Computed values

Task: estimate the r²SCAN+rVV10 result for ordered Ge0.125Si0.875C [P3m1] (remark: doubtful: the result may have an error that comes from the set-up or the analysis).
Answer: mean electron effective mass 0.36 m_e

Measurements on unstrained PbSe (Fm-3m) find a volume of 28.67 Å³/atom (298 K, diffraction).
Q: What does PET-OMat-S (machine-learned potential) give for rock-salt PbSe (biaxial ε_∥ = +0.8%, (110) plane)?
A: The volume is 30 Å³/atom.

Task: estimate the r2SCAN result for ordered GeSe0.5Te0.5 [Cm] (uniaxial strain ε = -0.75% along [010]).
Answer: longest distance from Te to its first shell of neighbours 3.407 Å and mean transverse strain 0.338 %

Q: What does LDA give for ordered W0.5Mo0.5N [P-3m1] (+3% biaxial strain parallel to (0001), zero out-of-plane strain)?
A: The density of states within about 0.2 eV of the Fermi level is 0.477 states/eV per atom and the mean Fermi velocity is 6.744 10⁵ m/s.

Q: What does PBE give for ordered W0.2Mo0.8As0.6P0.4 [Cm]?
A: The shortest distance from Mo to its first shell of neighbours is 2.455 Å and the longest distance from Mo to its first shell of neighbours is 2.588 Å.

Q: What does HSE06@PBE give for Pb4Zr2Sb2O13 [Imm2] (at 9 GPa)?
A: The computed smallest direct gap is 3.452 eV.

Task: estimate the rev-vdW-DF2 result for MgSnS2 [P-6m2].
Answer: volume 29 Å³/atom

Task: estimate the LAK result for FeCdSr2O4 [I4/mmm] (biaxial ε_∥ = -2.4%, (100) plane).
Answer: density of states within about 0.2 eV of the Fermi level 0.096 states/eV per atom, spin polarisation near the Fermi level 30.95 % and largest spin moment on one atom 3.467 μB

Q: What does PBE give for ZnGeN2 [P21/c] (uniaxial strain ε = -1% along [100])?
A: The hole mass (harmonic mean over directions) is 0.610 m_e, the energy relative to the unstrained cell is 0.728 meV/atom and the uniaxial stress, positive in tension is -1.776 GPa.

Q: What does MACE-MPA-0 (machine-learned potential) give for ordered Sn0.5Ge0.5Se [Cm] (remark: doubtful)?
A: The formation energy is -0.3 eV/atom.

When unstrained SrSi (Cmcm) is measured, the volume is 27.64 Å³/atom (diffraction).
Task: estimate the PBE result for CrB-type SrSi (biaxial ε_∥ = -1.2%, (100) plane).
Answer: volume 27 Å³/atom

Q: What does PBE give for CsCl-type PdLi [Pm-3m]?
A: The bulk modulus is 74 GPa.